Computed values

PET-MAD-S 1.6 (machine-learned potential) gives LuBaF5 (P4/mmm) an arithmetic mean of the Voigt and Reuss shear moduli of 50.80 GPa, a polycrystalline Young's modulus (Hill) of 129.5 GPa, an elastic stiffness constant C11 of 181.9 GPa, an elastic stiffness constant C12 of 76.14 GPa, an elastic stiffness constant C13 of 56.35 GPa and an elastic stiffness constant C33 of 135.7 GPa.

PET-OMAD-S (machine-learned potential) predicts that RhCoSi4 (P4/mmm) has an arithmetic mean of the Voigt and Reuss shear moduli of 56.50 GPa, a polycrystalline Young's modulus (Hill) of 152.7 GPa, an ω_max(Γ) of the simulation cell of 407.9 cm-1, a Poisson's ratio ν_H in the Hill approximation of 0.351, a longitudinal sound speed in the polycrystalline material of 6.661 km/s and an isotropic aggregate V_S of 3.187 km/s.

PET-OMat-S (machine-learned potential) predicts that SnBe2SiP4 (I-4) has an arithmetic mean of the Voigt and Reuss shear moduli of 57.77 GPa, a polycrystalline Young's modulus (Hill) of 140.2 GPa, an elastic stiffness constant C11 of 139.1 GPa, an elastic stiffness constant C12 of 51.20 GPa, an elastic stiffness constant C13 of 53.75 GPa and an elastic stiffness constant C33 of 137.1 GPa.

PET-MAD-S 1.6 (machine-learned potential) gives NbTi2B2 (P4/mbm) an arithmetic mean of the Voigt and Reuss shear moduli of 90.58 GPa, a polycrystalline Young's modulus (Hill) of 231.9 GPa, an elastic stiffness constant C11 of 283.8 GPa, an elastic stiffness constant C12 of 117.2 GPa, an elastic stiffness constant C13 of 127.2 GPa and an elastic stiffness constant C33 of 272.2 GPa.

PET-OMat-S (machine-learned potential) predicts that SnNi6As (P4/mmm) has an arithmetic mean of the Voigt and Reuss shear moduli of 66.22 GPa, a polycrystalline Young's modulus (Hill) of 176.2 GPa, an elastic stiffness constant C11 of 238.4 GPa, an elastic stiffness constant C12 of 137.0 GPa, an elastic stiffness constant C13 of 141.5 GPa and an elastic stiffness constant C33 of 241.4 GPa.

LDA predicts that HgAgCuSiTe4 (I-4) has an arithmetic mean of the Voigt and Reuss shear moduli of 19.53 GPa, a polycrystalline Young's modulus (Hill) of 52.52 GPa, an ω_max(Γ) of the simulation cell of 344.6 cm-1, an enthalpy of mixing ΔH_mix from the I-42m end members Cu2HgSiTe4 and Ag2HgSiTe4 of -1.110 meV per atom, a Poisson's ratio ν_H in the Hill approximation of 0.344 and a longitudinal sound speed in the polycrystalline material of 3.525 km/s.

HSEsol predicts that VCuLi2S3Se (Cm) has an arithmetic mean of the Voigt and Reuss shear moduli of 8.91 GPa, a polycrystalline Young's modulus (Hill) of 22.93 GPa, an ω_max(Γ) of the simulation cell of 517.8 cm-1, an enthalpy of mixing ΔH_mix from the R3m end members Cu3VS3Se and Li3VS3Se of -2.907 meV per atom, a Poisson's ratio ν_H in the Hill approximation of 0.286 and a longitudinal sound speed in the polycrystalline material of 3.354 km/s.

PET-OMat-S (machine-learned potential) gives Sn2AgSb3 (Cc) an arithmetic mean of the Voigt and Reuss shear moduli of 10.77 GPa, a polycrystalline Young's modulus (Hill) of 29.46 GPa, a Poisson's ratio ν_H in the Hill approximation of 0.367, a longitudinal sound speed in the polycrystalline material of 3.042 km/s, an isotropic aggregate V_S of 1.392 km/s and an elastic Debye temperature θ_D of 142.3 K.

PBEsol predicts that ZrNa2Cs2S3Se (P1) has an arithmetic mean of the Voigt and Reuss shear moduli of 4.62 GPa, a polycrystalline Young's modulus (Hill) of 12.31 GPa, a Poisson's ratio ν_H in the Hill approximation of 0.332, a longitudinal sound speed in the polycrystalline material of 2.516 km/s and an isotropic aggregate V_S of 1.261 km/s.

SevenNet-0 (machine-learned potential) gives In4CuNi (P4/mmm) an arithmetic mean of the Voigt and Reuss shear moduli of 17.88 GPa, a polycrystalline Young's modulus (Hill) of 49.50 GPa, an elastic stiffness constant C11 of 92.01 GPa, an elastic stiffness constant C12 of 61.69 GPa, an elastic stiffness constant C13 of 59.26 GPa and an elastic stiffness constant C33 of 95.94 GPa.

PBEsol predicts that CsAgHfF6 (P312) has an arithmetic mean of the Voigt and Reuss shear moduli of 5.68 GPa, a polycrystalline Young's modulus (Hill) of 15.59 GPa, an elastic stiffness constant C11 of 35.48 GPa, an elastic stiffness constant C12 of 27.01 GPa and an elastic stiffness constant C13 of 14.06 GPa.

MACE-MPA-0 (machine-learned potential) gives TlK2AsCl6 (R3) an arithmetic mean of the Voigt and Reuss shear moduli of 5.40 GPa, a polycrystalline Young's modulus (Hill) of 14.16 GPa, an elastic stiffness constant C11 of 22.06 GPa, an elastic stiffness constant C12 of 11.26 GPa, an elastic stiffness constant C13 of 8.77 GPa and an elastic stiffness constant C33 of 14.48 GPa.

Measurements on NbN (hexagonal epsilon-NbN, P63/mmc) at ambient pressure find a shear modulus of 200.5 GPa (ceramic, 300 K, ultrasonic interferometry). Measurements on NbN (ε, hexagonal, P63/mmc) at ambient pressure find a Young's modulus of 480 GPa. PET-OMAD-S (machine-learned potential) predicts that WC-type niobium mononitride (at 7.5 GPa) has an arithmetic mean of the Voigt and Reuss shear moduli of 200.3 GPa, a polycrystalline Young's modulus (Hill) of 499.8 GPa, an elastic stiffness constant C11 of 560.1 GPa, an elastic stiffness constant C12 of 203.7 GPa, an elastic stiffness constant C13 of 181.3 GPa and an elastic stiffness constant C33 of 732.2 GPa.

MACE-MPA-0 (machine-learned potential) gives InSc2YN4 (P4/mmm) an arithmetic mean of the Voigt and Reuss shear moduli of 134.7 GPa, a polycrystalline Young's modulus (Hill) of 323.1 GPa, an elastic stiffness constant C11 of 340.9 GPa, an elastic stiffness constant C12 of 93.03 GPa, an elastic stiffness constant C13 of 97.14 GPa and an elastic stiffness constant C33 of 354.8 GPa.

PET-OMat-S (machine-learned potential) predicts that ScRbGeBr3Cl3 (P1) has an arithmetic mean of the Voigt and Reuss shear moduli of 4.64 GPa, a polycrystalline Young's modulus (Hill) of 12.40 GPa, an ω_max(Γ) of the simulation cell of 285.0 cm-1, an enthalpy of mixing ΔH_mix from the P312 end members RbScGeCl6 and RbScGeBr6 of -0.647 meV per atom, a Poisson's ratio ν_H in the Hill approximation of 0.337 and a longitudinal sound speed in the polycrystalline material of 2.556 km/s.

PET-OMat-S (machine-learned potential) predicts that In6TiZrSc4 (I4/mmm) has an arithmetic mean of the Voigt and Reuss shear moduli of 40.44 GPa, a polycrystalline Young's modulus (Hill) of 102.0 GPa, an elastic stiffness constant C11 of 109.4 GPa, an elastic stiffness constant C12 of 42.06 GPa, an elastic stiffness constant C13 of 55.40 GPa and an elastic stiffness constant C33 of 116.3 GPa.

PET-OMAD-S (machine-learned potential) gives AgBa2O2F (R-3m) an arithmetic mean of the Voigt and Reuss shear moduli of 13.44 GPa, a polycrystalline Young's modulus (Hill) of 36.96 GPa, an elastic stiffness constant C11 of 75.41 GPa, an elastic stiffness constant C12 of 46.91 GPa, an elastic stiffness constant C13 of 36.16 GPa and an elastic stiffness constant C33 of 59.99 GPa.

PET-OMat-S (machine-learned potential) predicts that ZnPd2CaSr (Imm2) has an arithmetic mean of the Voigt and Reuss shear moduli of 21.75 GPa, a polycrystalline Young's modulus (Hill) of 57.08 GPa, a Poisson's ratio ν_H in the Hill approximation of 0.312, a longitudinal sound speed in the polycrystalline material of 3.715 km/s, an isotropic aggregate V_S of 1.940 km/s and an elastic Debye temperature θ_D of 226.1 K.

PET-OMat-S (machine-learned potential) gives ZnYAlCa (P4mm) an arithmetic mean of the Voigt and Reuss shear moduli of 27.51 GPa, a polycrystalline Young's modulus (Hill) of 68.96 GPa, an elastic stiffness constant C11 of 63.83 GPa, an elastic stiffness constant C12 of 34.65 GPa, an elastic stiffness constant C13 of 38.32 GPa and an elastic stiffness constant C33 of 70.11 GPa.

SevenNet-0 (machine-learned potential) gives Cd5PbSe6 (R3) an arithmetic mean of the Voigt and Reuss shear moduli of 8.66 GPa, a polycrystalline Young's modulus (Hill) of 24.18 GPa, an elastic stiffness constant C11 of 49.57 GPa, an elastic stiffness constant C12 of 32.71 GPa, an elastic stiffness constant C13 of 32.60 GPa and an elastic stiffness constant C33 of 54.52 GPa.

MACE-MPA-0+D3(BJ) (machine-learned potential) gives IrNaRbCsCl6 (F-43m) an arithmetic mean of the Voigt and Reuss shear moduli of 14.78 GPa, a polycrystalline Young's modulus (Hill) of 37.22 GPa, an ω_max(Γ) of the simulation cell of 319.5 cm-1, a Poisson's ratio ν_H in the Hill approximation of 0.259, a longitudinal sound speed in the polycrystalline material of 3.372 km/s and an isotropic aggregate V_S of 1.923 km/s.

SevenNet-0 (machine-learned potential) predicts that Sc2SnC (R-3m) has an arithmetic mean of the Voigt and Reuss shear moduli of 34.38 GPa, a polycrystalline Young's modulus (Hill) of 91.07 GPa, an elastic stiffness constant C11 of 132.3 GPa, an elastic stiffness constant C12 of 57.39 GPa, an elastic stiffness constant C13 of 60.24 GPa and an elastic stiffness constant C33 of 162.2 GPa.

PBEsol predicts that LaNa2KI6 (R3) has an arithmetic mean of the Voigt and Reuss shear moduli of 3.75 GPa, a polycrystalline Young's modulus (Hill) of 10.21 GPa, an elastic stiffness constant C11 of 16.88 GPa, an elastic stiffness constant C12 of 10.66 GPa and an elastic stiffness constant C13 of 9.66 GPa.

SevenNet-0 (machine-learned potential) gives PbCdAg2O4 (I-42m) (remark: doubtful: the cell is unstable against strain in DFT) an arithmetic mean of the Voigt and Reuss shear moduli of 10.32 GPa, a polycrystalline Young's modulus (Hill) of 29.55 GPa, an elastic stiffness constant C11 of 76.55 GPa, an elastic stiffness constant C12 of 69.56 GPa, an elastic stiffness constant C13 of 66.41 GPa and an elastic stiffness constant C33 of 86.20 GPa.